First-principles data

formula & symmetry & case & method & remark & result & lab value \\
\hline
Ga$_{7}$As$_{6}$Sb & R3m, No. 160 & +3% biaxial strain in the (0001) plane & PET-OMat-S (machine-learned potential) & - & atomic volume 25.9 A^3/atom & - \\
TiWAl$_{10}$ & P312, No. 149 & +1% biaxial strain in the (0001) plane & DFT (PBEsol) & doubtful & maximum local spin moment 0.278 μB & - \\
BrI & F$\bar{4}$3m, No. 216 & - & rev-vdW-DF2 & doubtful & cell parameter a 7.346 Å & - \\
PdGeS$_{2}$Se & C2/m, No. 12 & - & MN12-SX & - & computed smallest direct gap 1.966 eV & - \\
ordered Cd$_{0.25}$Hg$_{0.25}$Zn$_{0.5}$S$_{0.75}$Se$_{0.25}$ & Cm, No. 8 & - & r2SCAN+rVV10 & - & computed electronic band gap 1.21 eV & - \\
Zn2MoO4 & C2/c & -1.2% uniaxial strain along [010] & r2SCAN meta-GGA & - & orientationally averaged effective hole mass (harmonic average) 0.368 m0; energy relative to the unstrained structure 0.501 meV atom⁻¹; uniaxial normal stress (compression negative) -0.894 GPa & - \\
KUCuS$_{3}$ & Cmcm, No. 63 & +1% uniaxial strain along [001] & DFT (PBEsol) & - & density of states N(E) averaged over approximately E$_{F}$ ± 0.4 eV 0.957 states/eV per atom; spin polarization around the Fermi energy 97.30 %; maximum local spin moment 1.781 μB; energy relative to the unstrained structure 0.772 meV atom⁻¹; uniaxial normal stress (compression negative) 1.093 GPa & - \\
AuCuIn$_{2}$O$_{2}$Se$_{2}$ & P$\bar{4}$m2, No. 115 & - & r2SCAN meta-GGA & - & formation energy -0.69 eV/atom & - \\
C9H10P2 & P21 & - & SCAN+rVV10 & - & orientationally averaged effective hole mass (harmonic average) 5.703 m0 & - \\
ScIr$_{2}$Hf & Fm$\bar{3}$m, No. 225 & - & r2SCAN meta-GGA & - & formation energy -1.08 eV/atom & - \\
Sc$_{3}$MoCo$_{4}$ & P4/mmm, No. 123 & - & r2SCAN meta-GGA & - & formation energy -0.22 eV/atom & - \\
yttrium ruthenate & Fd$\bar{3}$m, No. 227 & - & r2SCAN meta-GGA & - & density of states N(E) averaged over approximately E$_{F}$ ± 0.4 eV 0.241 states/eV per atom; spin polarization around the Fermi energy -94.21 %; maximum local spin moment 1.604 μB & ordered moment 1.36 μB (cubic pyrochlore, for Ru, neutron powder diffraction) \\
MgPd$_{4}$O$_{8}$ & R$\bar{3}$m, No. 166 & - & HSE06 hybrid DFT & - & computed electronic band gap 0.00 eV & - \\
SrH4O2Br2 & C2/m & - & DFT (PBEsol) & - & lattice constant b 9.308 Å; cell length c 4.520 Å; ρ 2.520 g/cm³; mean distance to the closest neighbouring atom 1.440 Å; lattice parameter β (conventional cell) 113.5 ° & - \\
NbCoCu$_{4}$ & F$\bar{4}$3m, No. 216 & +3% biaxial strain in the (001) plane & BEEF-vdW & - & atomic volume 13.3 A^3/atom & - \\
MgCd$_{2}$Zn$_{4}$Te$_{7}$ & R3m, No. 160 & at 1 GPa & HSE06 hybrid DFT & - & computed electronic band gap 1.85 eV & - \\